La₂NiIn₅Ga₅ (I4̄m2) by SevenNet-0 (machine-learned potential) => atomic volume 24 Å^3/atom
Ir₂PtNiSi₄ (Amm2), -3.6% biaxial strain in the (010) plane by PET-OMat-S (machine-learned potential) => atomic volume 14 Å^3/atom
pyrite-type PtAs₂ by GGA-PBE => atomic volume 19 Å^3/atom; vs measured: volume = 17.70 Å³/atom (diffraction)
ordered Sn₀.₅Si₀.₅O₂ (P6₃mc) by GGA-PBE => atomic volume 23 Å^3/atom
PtPd₃Ni₂Si₃ (Amm2) by LDA => atomic volume 13 Å^3/atom
CuGaSeTe (Cc) by MACE-MPA-0 (machine-learned potential) => atomic volume 25 Å^3/atom
ordered Hf₀.₂₅Zr₀.₇₅S₂ (C222) by MACE-MPA-0 (machine-learned potential) => atomic volume 24 Å^3/atom
ordered AlP₀.₅As₀.₅ (P3m1), +2% biaxial strain in the (0001) plane by MACE-MPA-0 (machine-learned potential) => atomic volume 23 Å^3/atom
Pb₃P₂As₄Cl₄ (P3m1) by LDA => atomic volume 24 Å^3/atom
Pb6SeTe5 (C2/m), +2.4% biaxial strain in the (100) plane by GFN1-xTB (tight binding) => atomic volume 30 Å^3/atom
In₂Ga₃AlN₆ (P3m1), -1.6% biaxial strain in the (11-20) plane by GGA-PBE => atomic volume 13 Å^3/atom
CoNi₂Si₆ (Immm), +2% uniaxial strain along [100] by GFN1-xTB (tight binding) => atomic volume 14 Å^3/atom
ordered Hf₀.₅Zr₀.₅O₂ (P4̄m2), -3% uniaxial strain along [001] by MACE-MPA-0+D3(BJ) (machine-learned potential) => atomic volume 11 Å^3/atom
ordered WSe₀.₂₅Te₁.₇₅ (P3m1) by LDA => atomic volume 24 Å^3/atom
zinc-blende CuI by LDA => atomic volume 25 Å^3/atom; vs measured: volume = 27.74 Å³/atom (diffraction)
ordered In₀.₄Ga₀.₆As (R3m) by MACE-MPA-0 (machine-learned potential) => atomic volume 26 Å^3/atom
Tl₃SbTe₃ (R3m) by GGA-PBE => atomic volume 38 Å^3/atom
LaAlO₃ (I4/mcm), +1.5% uniaxial strain along [001] by GGA-PBE => atomic volume 11 Å^3/atom; vs measured: unstrained LaAlO3 (Pm-3m): volume = 11.11 Å³/atom (diffraction)
rock-salt NbC (Fm3̄m) by MACE-MPA-0 (machine-learned potential) => atomic volume 11 Å^3/atom; vs measured: volume = 11.16 Å³/atom (diffraction)
LaBiGa₂S₆ (P4/mmm) by GGA-PBEsol => atomic volume 21 Å^3/atom
RhCo₃ (P6̄m2), at 10 GPa by CHGNet 0.3.0 (machine-learned potential) => atomic volume 11 Å^3/atom
Y₂SSe₂ (P6̄m2) by MACE-MPA-0 (machine-learned potential) => atomic volume 30 Å^3/atom
ZnSeO₄ (F4̄3m) by GGA-PBEsol => atomic volume 16 Å^3/atom
4H-Si (P6₃/mmc) by r²SCAN => atomic volume 20 Å^3/atom; vs measured: Si (Fd-3m): volume = 20.02 Å³/atom (diffraction)
CoCuIn (P3m1) by LDA => atomic volume 13 Å^3/atom
Zr₂Ni (I4/mcm), at 2 GPa by PET-OMAD-S (machine-learned potential) => atomic volume 17 Å^3/atom; vs measured: Zr2Ni (I4/mcm) at ambient pressure: volume = 18.32 Å³/atom (diffraction)
TiAl₂ (Fm3̄m) by r²SCAN => atomic volume 20 Å^3/atom; vs measured: TiAl2 (Cmmm): volume = 16.09 Å³/atom (diffraction)
cubic perovskite CaHfO₃ by vdW-DF => atomic volume 14 Å^3/atom
W₂MoSi₆ (C222), +2% biaxial strain in the (001) plane by RPBE => atomic volume 14 Å^3/atom
HfZrSn2S4Se4 (P3m1) by rev-vdW-DF2 => atomic volume 25 Å^3/atom
Y₂O₃ (P2₁/m), +0.75% biaxial strain in the (010) plane by r²SCAN => atomic volume 14 Å^3/atom; vs measured: unstrained Y2O3 (Ia-3): volume = 14.87 Å³/atom (diffraction)
ordered Sc₀.₇₅Ga₀.₂₅N (R3̄m) by GGA-PBE => atomic volume 11 Å^3/atom